Simulation summary

crystal & symmetry & case & method & volume [Å^3/atom] & experiment \\
\hline
Be$_{2}$F$_{5}$K & C2 & +0.5% uniaxial deformation along [001] & PET-OMAD-S+D3(BJ) (machine-learned potential) & 12.8 & - \\
GdI$_{3}$O$_{9}$ & P2$_{1}$/c & - & CHGNet 0.3.0 (machine-learned potential) & 15.9 & volume 15.49 Å³/atom (diffraction) \\
TeZn & I4/m & - & DFT-PBEsol & 33.4 & TeZn (F-43m): volume 28.22 Å³/atom (diffraction) \\
ZrTi2GeO8 & Cm & - & rigid-ion Morse (force field) & 11.9 & - \\